[r2SCAN] Cu3AsTe4 (I-42m), +2% axial strain in the [100] direction: D(E) averaged from about 0.2 eV below to about 0.2 eV above E_F = 0.329 states/eV per atom, E_strained − E_unstrained = 1.476 meV per atom, uniaxial stress (tension positive) = 0.869 GPa
[r2SCAN] MnFe3 (P63/mmc): a-axis length = 5.303 Å, c-axis length = 4.283 Å, crystal density = 7.084 g/cm^3, average nearest-neighbor distance = 2.542 Å
[HISS] Rb5AuI4 (I4/mmm), same cell size and shape as Cs5AuI4: calculated energy band gap = 3.48 eV
[HSE06] Sr2BiSbO6 (C2/m): calculated energy band gap = 3.18 eV
[r2SCAN] Y2NiAg (Amm2): a-axis length = 4.546 Å, b-axis lattice constant = 3.761 Å, c-axis length = 10.46 Å, crystal density = 6.396 g/cm^3, average nearest-neighbor distance = 2.862 Å, shortest Y nearest-neighbour distance = 2.930 Å
[r2SCAN] Zn6S5O (Pm) (remark: without LO-TO splitting): highest-frequency Γ mode without LO–TO splitting = 456 cm-1
[PBEsol] AgSeF6 (Fm-3m), same cell size and shape as AgTeF6: calculated energy band gap = 0.00 eV
[PBEsol] Ag2Zn3 (R-3m): frequency of the lowest Γ-point optical mode (negative values denote imaginary frequencies) = 92.24 cm-1
[r2SCAN] InGaTe (P3m1), -2% axial strain in the [0001] direction (remark: without LO-TO splitting): highest-frequency Γ mode without LO–TO splitting = 132 cm-1
[r2SCAN] In2S2Se (Immm), same cell size and shape as Sc2S2Se (remark: without LO-TO splitting): highest-frequency Γ mode without LO–TO splitting = 382 cm-1
[PET-OMAD-S (machine-learned potential)] YRhAu2 (P4/mmm) (remark: without LO-TO splitting): highest-frequency Γ mode without LO–TO splitting = 195 cm-1
[LDA] CsNaAg2Te2 (P-3m1): atomic volume = 28.3 Å³ per atom
[DD-r2SCANH] Ba2Ga2Al2Se5S3 (P1): calculated energy band gap = 3.88 eV
[HSE06] LiInO2 (I-42d): calculated minimum vertical band gap = 3.105 eV
[LDA] Sr2Ge (Fm-3m): atomic volume = 34.8 Å³ per atom; vs observed: Sr2Ge (Pnma): volume = 33.67 Å³/atom (diffraction)
[r2SCAN] Na4Mg2Zn2SbAs3 (Fmm2) (remark: doubtful: the cell and its end members may not have kept one structure): mixing enthalpy with respect to P-4m2 Na2MgZnAs2 and P-4m2 Na2MgZnSb2 = 10.10 meV per atom
[QSGW] SrAl2S4 (I422), +1.6% biaxial strain in the (110) plane, other dimensions held: calculated energy band gap = 5.91 eV
[PBEsol] GaAl2P3 (I-4m2), (001) biaxial strain, ε = +2%: frequency of the lowest Γ-point optical mode (negative values denote imaginary frequencies) = 108.8 cm-1, mean phonon thermal conductivity κ_ph at a temperature of 300 K = 36.91 W/m-K, phonon thermal conductivity perpendicular to the c-axis at room temperature = 41.82 W/m-K, isotopically pure lattice thermal conductivity κ_pure at room temperature, averaged over x, y and z = 37.66 W/m-K
[SevenNet-0 (machine-learned potential)] TbSCl (P4/nmm) (remark: without LO-TO splitting): highest-frequency Γ mode without LO–TO splitting = 301 cm-1
[MACE-MPA-0 (machine-learned potential)] Lu3ScB8 (P6/mmm), (11-20) biaxial strain, ε = +1%: atomic volume = 11.0 Å³ per atom
[HSE06] LaAgInGa2 (Imm2): heat of formation = -0.52 eV/atom
[r2SCAN] CsLi2Sb (Fm-3m): hole effective mass (harmonic mean over directions) = 0.259 m_0
[r2SCAN] VPt (P4/mmm), +2% biaxial strain in the (001) plane (remark: without LO-TO splitting): highest-frequency Γ mode without LO–TO splitting = 223 cm-1
[HSE06] SnZnSeTe (Pm): aggregate shear-wave velocity V_S = 1.565 km/s, Debye temperature (elastic) = 164.0 K
[PBEsol] AgInZrSe3 (P21/m): calculated energy band gap = 0.16 eV
[r2SCAN] MoCo2Au2 (P-3m1) (remark: without LO-TO splitting): highest-frequency Γ mode without LO–TO splitting = 201 cm-1
[PBEsol] NiAs-type BaO (P63/mmc) (remark: without LO-TO splitting): highest-frequency Γ mode without LO–TO splitting = 427 cm-1; vs observed: BaO (Fm-3m): highest zone-centre phonon = 146 cm⁻¹ (infrared TO mode)
[MS-B86bl] YTaN2O (Pmc21) (remark: doubtful: it includes the strain energy of another functional's geometry): heat of formation = -1.81 eV/atom
[HSE06] Ca2BeN2 (I4/mmm): calculated minimum vertical band gap = 2.079 eV
[AM05] MgZn3Te4 (R3m) (remark: without LO-TO splitting): highest-frequency Γ mode without LO–TO splitting = 281 cm-1
[r2SCAN+D4+SOC] Ba3Zn2Sb4 (C2/m): atomic volume = 33.3 Å³ per atom
[LDA] Mg5Y (Cmmm) (remark: without LO-TO splitting): highest-frequency Γ mode without LO–TO splitting = 248 cm-1